Task: estimate the PBEsol result for HfZrTiN2 (space group R3m).
Answer: N(E) within ~0.2 eV of EF 0.462 states/eV per atom, isotropic shear modulus μ (Hill approximation) 120.3 GPa, VRH Young's modulus 303.0 GPa, C11 400.3 GPa, C12 90.96 GPa and C13 128.9 GPa

Task: estimate the PBEsol result for ZnAsInS₄ (space group Imma).
Answer: atomic volume 21 Å³/atom

Task: estimate the SevenNet-l3i5 (machine-learned potential) result for ZnIn₂GeN₄ (space group I4̄2m).
Answer: softest optical mode frequency at q = 0 (negative if unstable) 127.3 cm^-1

Task: estimate the PBEsol result for In₇P₆Sb (space group R3m).
Answer: ΔHf -0.2 eV per atom

Q: What does PBEsol give for TaRu₂ (space group Cmmm)?
A: The B0 is 288 GPa.

Task: estimate the PBEsol result for CaLuSe₂ (space group R3̄m).
Answer: atomic volume 23 Å³/atom

Q: What does rVV10 give for BiSeCl (space group Pmmn)?
A: The softest optical mode frequency at q = 0 (negative if unstable) is -48.52 cm^-1.

Q: What does PET-OMAD-S+D3(BJ) (machine-learned potential) give for AlSCl (space group P3m1)?
A: The atomic volume is 22 Å³/atom.

Q: What does r2SCAN give for MoIrSi (space group Imma) (cell parameters taken from MoIrAl)?
A: The average nearest-neighbor distance is 2.479 angstrom and the average distance from the Si site to its 11 nearest neighbors is 2.732 angstrom.

Task: estimate the SCAN result for γ′-Ni₄N (remark: doubtful: the cells may be in different spin or electronic states, so their differences needn't come from the stated change).
Answer: N(E) within ~0.2 eV of EF 1.386 states/eV per atom, spin polarisation near the Fermi level -63.68 % and maximum site-projected spin moment 0.865 Bohr magnetons

When NbAs (I41md) is measured, the volume is 17.39 Å³/atom (diffraction).
Q: What does WC give for NbAs (space group P4/nmm)?
A: The atomic volume is 17 Å³/atom.

Task: estimate the optB88-vdW result for AgIn₄AlTe₈ (space group P4̄2m).
Answer: atomic volume 36 Å³/atom